AgCu11Al4 (P-4m2) was studied in EAM (force field) (remark: doubtful: it relaxed to a cell whose proportions differ from the given one's by over 8%), where its bulk modulus equals 102 GPa.
TlGaPAs (R3m, No. 160) was studied in PET-MAD-S 1.6 (machine-learned potential), where its bulk modulus equals 58 GPa.
Within DFT-PBEsol, InGa2Al3P6 (Pm, No. 6) is found to have a bulk modulus of 82 GPa.
SrO (Fm-3m) (on the lattice of BaO) was studied in rigid-ion Morse (force field), where its bulk modulus equals 22 GPa. In experiments on unstrained SrO (phase not stated), the bulk modulus is 86.5 GPa (160 K, from single-crystal elastic constants).
Cd5S2Se2Te (R3m, No. 160) was studied in PET-OMat-S (machine-learned potential), where its bulk modulus equals 45 GPa.
zinc indium selenide (Aem2, No. 39) was studied in PET-OMAD-S+D3(BJ) (machine-learned potential), where its bulk modulus equals 40 GPa.
iron(III) telluride (P-31c, No. 163) was studied in PET-OMat-S (machine-learned potential), where its bulk modulus equals 74 GPa.
Within MACE-MPA-0 (machine-learned potential), Ta2RuFe (P4/mmm, No. 123) is found to have a bulk modulus of 229 GPa.
Within MACE-MPA-0 (machine-learned potential), In2GaPSb2 (Imm2) is found to have a bulk modulus of 49 GPa.
Within MACE-MPA-0 (machine-learned potential), SiGe (P63mc, No. 186) (constrained to the SiSn lattice) is found to have a bulk modulus of 26 GPa.
Within DFT-PBEsol, zirconium nitride (Fm-3m, No. 225) (constrained to the InN lattice) is found to have a bulk modulus of 205 GPa. As measured, unstrained ZrN (Fm-3m) has a bulk modulus of 216 GPa (single crystal, from measured single-crystal elastic constants).
Within SevenNet-0 (machine-learned potential), Na2YS2F (Cmmm, No. 65) is found to have a bulk modulus of 54 GPa.
CsCl-type MnV was studied in DFT-PBE, where its bulk modulus equals 243 GPa.
Within DFT-r2SCAN, Hf3TiN4 (Pm-3m, No. 221) is found to have a bulk modulus of 289 GPa.
niobium phosphide (I41md, No. 109) was studied in DFT-PBEsol, where its bulk modulus equals 203 GPa. When it is measured, the bulk modulus is 207 GPa (synchrotron XRD in a diamond anvil cell).
L12 Pt3In (Pm-3m) was studied in DFT-r2SCAN, where its bulk modulus equals 220 GPa.
Mg3Ag2Se4 (P-43m, No. 215) was studied in PBE+D3(BJ), where its bulk modulus equals 49 GPa.
Within MACE-MPA-0 (machine-learned potential), La2RuAlO6 (P4/mmm, No. 123) is found to have a bulk modulus of 207 GPa.
Within MACE-MPA-0 (machine-learned potential), Ni3Al4 (Cm, No. 8) is found to have a bulk modulus of 110 GPa.
Hf4Cr2CN (P-3m1, No. 164) was studied in PET-OMat-S (machine-learned potential), where its bulk modulus equals 160 GPa.
hexagonal close-packed aluminum (relaxed from hcp) was studied in PBE+D3(BJ)-ATM, where its bulk modulus equals 83 GPa. When Al (Fm-3m) is measured, the bulk modulus is 72.2 GPa (isothermal).
Ta5VN6 (P-62m, No. 189) was studied in SevenNet-l3i5 (machine-learned potential), where its bulk modulus equals 317 GPa.
SmYAu2Bi4 (P4mm, No. 99) was studied in MACE-MPA-0 (machine-learned potential), where its bulk modulus equals 55 GPa.
Within PET-OMat-S (machine-learned potential), In2Ga3As3P2 (R3m, No. 160) is found to have a bulk modulus of 59 GPa.